* rock-salt lead(II) telluride (Fm-3m): r2SCAN+rVV10 atomic volume 34.2 A^3/atom; vs measured: volume = 29.18 Å³/atom (diffraction)
* orthorhombic ordered InP0.25As0.75 (Pmm2), biaxial ε∥ = -2.4%, (001) plane: vdW-DF-cx atomic volume 27.8 A^3/atom